Within PBEsol+U, rhombohedral MnO in R-3m is found to have a volume of 11 Å³ per atom. In experiments on MnO (Fm-3m), the volume is 10.99 Å³/atom (diffraction).
Within optB88-vdW, hexagonal TaGe in P6₃/mmc (remark: doubtful) is found to have a density of states at the Fermi level of 0.900 states/eV per atom and a mean Fermi velocity of 3.652 10⁵ m/s.
Within GGA-PBE, hexagonal La₂TiMoN₄ in P-6m2 is found to have a density of states within about 0.2 eV of the Fermi level of 0.262 states/eV per atom.
Within GGA-PBE, KMgF₃ fluoroperovskite is found to have a density of 3.002 g/cm³, a mean distance to the nearest neighbour of 2.195 Å, a lattice constant a of 4.053 Å and a mean distance from the K site to its 12 nearest neighbours of 2.866 Å. When KMgF3 (Pm-3m) is measured, the density is 3.2 g/cm³ and a = 4.01 Å (perovskite, cubic or pseudocubic cell).
InVP2I2 in Pm was studied in HSE06 hybrid DFT, where its calculated band gap equals 0.3 eV.
Within PBE+D3(BJ), trigonal LaLuO₃ in P3m1 (-1.2% biaxial strain in the (0001) plane) is found to have a calculated smallest direct gap of 4.489 eV. Experimentally, unstrained LaLuO3 (perovskite, Pnma) has an optical gap of 5.6 eV.
Within GGA-PBEsol, rhombohedral ScGaAl₂O₆ in R3 is found to have a volume of 10 Å³ per atom.
hexagonal Li₂Co₃NbO₈ in P6₃mc was studied in PBE+U, where its largest spin moment on one atom equals 0.000 μB.
hawleyite (CdS) (-0.75% uniaxial strain along [111]) was studied in RPBE, where its calculated smallest direct gap equals 1.100 eV. As measured, unstrained CdS (sphalerite, F-43m) has a band gap of 2.42 eV (298 K).
A sheet of Mg2SiSe6S was studied in GGA-PBE (remark: doubtful: the cells may differ in a second way, such as a distortion that only some of them made, so their differences needn't come from the stated change), where its calculated band gap equals 1.4 eV.
trigonal HgZn₃Se₄ in P3m1 was studied in GGA-PBE, where its hole mass (harmonic mean over directions) equals 0.189 m_e.
orthorhombic CdAgCu in Imma was studied in GGA-PBEsol, where its density equals 9.591 g/cm³, its mean distance to the nearest neighbour equals 2.659 Å, its lattice constant a equals 4.958 Å, its lattice constant b equals 5.532 Å, its lattice constant c equals 7.166 Å and its mean distance from the Cd site to its 16 nearest neighbours equals 3.077 Å.
GeSi7C8 in P3m1 was studied in DFT-LDA, where its hole mass (harmonic mean over directions) equals 0.640 m_e.
orthorhombic KYHf₂Te₆ in Amm2 was studied in SCAN (remark: doubtful: it includes the strain energy of another functional's geometry), where its energy of formation equals -0.8 eV per atom.
Within GGA-PBE, tetragonal Sr₂RuNbO₆ in P4/mmm (-1.5% biaxial strain in the (001) plane) (remark: doubtful) is found to have a net moment of 0.1 μB per atom.
Ti7C2N5 in C2/m (C2/m order with 48% unlike pairs) was studied in optB88-vdW (remark: doubtful: it includes the strain energy of another functional's geometry), where its energy relative to the C2/m order with 52% unlike pairs equals 2.752 meV/atom.
Within GGA-PBEsol, monoclinic SnCd₃Se₂Te₂ in Pm (remark: doubtful: it includes the strain energy of another functional's geometry) is found to have an energy of formation of -0.3 eV per atom.
Within GGA-PBEsol, ScSi2NbO8 in I-4m2 (-3.6% biaxial strain in the (110) plane, other dimensions held) is found to have a hole mass (harmonic mean over directions) of 2.192 m_e, an energy relative to the unstrained cell of 49.26 meV/atom and a mean in-plane stress, positive in tension of -22.55 GPa.
Within vdW-DF-cx, InGaS2 in P63mc is found to have a lowest optical phonon at the zone centre (negative if imaginary) of 20.73 cm⁻¹.
CdI2-type MgBr2 in P-3m1 (+0.5% biaxial strain in the (0001) plane) was studied in PBE+D3(BJ), where its static permittivity equals 6.
Within r2SCAN meta-GGA, In2Ga3Sb5 in Imm2 (-2.4% uniaxial strain along [100]) is found to have a volume of 31 Å³ per atom.
trigonal MnVAs₂ in P-3m1 was studied in PET-OMat-S (machine-learned potential), where its lowest optical phonon at the zone centre (negative if imaginary) equals 180.3 cm⁻¹.
A free-standing 2D crystal of ScSbSeTe₂ was studied in optB88-vdW (remark: without LO-TO splitting), where its top optical phonon equals 242 cm⁻¹.
tetragonal GeScSbTe₄ in I-4m2 was studied in GGA-PBE, where its lattice constant a equals 6.025 Å, its lattice constant c equals 12.02 Å, its density equals 5.704 g/cm³, its mean distance to the nearest neighbour equals 2.960 Å, its shortest distance from Te to its first shell of neighbours equals 2.940 Å and its longest distance from Te to its first shell of neighbours equals 3.049 Å.
zinc-blende GaBi (-0.8% uniaxial strain along [001]) was studied in r2SCAN meta-GGA (remark: doubtful: the k-mesh, or the interpolation on it, may be too coarse), where its density of states within about 0.2 eV of the Fermi level equals 0.064 states/eV per atom.
Within MACE-MPA-0 (machine-learned potential), cubic BaCd₃Se₄ in Pm-3m is found to have a volume of 28 Å³ per atom.
SiSn in P63mc (at 2 GPa) was studied in PET-OMAD-S (machine-learned potential), where its volume equals 26 Å³ per atom.
Within MACE-MPA-0 (machine-learned potential), RbVCl3 in P63/mmc is found to have a volume of 27 Å³ per atom. When it is measured, the volume is 25.77 Å³/atom (diffraction).
Within PET-MAD-S 1.6 (machine-learned potential), cubic MgCd₃ in Pm-3m is found to have a shear modulus (Hill average) of 12.59 GPa, a Young's modulus (Hill average) of 34.86 GPa, an elastic constant C11 of 74.15 GPa, an elastic constant C12 of 38.15 GPa, an elastic constant C44 of 9.88 GPa and a Poisson's ratio (Hill average) of 0.384. Experiment gives MgCd3 (P63/mmc) a shear modulus of 11 GPa (Voigt average from measured stiffnesses).
Within rSCAN, B2 NiMn in Pm-3m (+4.5% shear strain between [001] and [110]) is found to have a density of states within about 0.2 eV of the Fermi level of 0.536 states/eV per atom, a spin polarisation near the Fermi level of -40.89 %, a largest spin moment on one atom of 3.828 μB, an energy relative to the unstrained cell of 9.221 meV/atom and a shear stress of 5.294 GPa.
Within Tersoff (force field), hexagonal-diamond Ge (at 1.5 GPa) is found to have a lowest optical phonon at the zone centre (negative if imaginary) of 111.4 cm⁻¹.
rhombohedral HfCrCSi in R3m (at 6 GPa) was studied in PW91, where its calculated band gap equals 0.0 eV.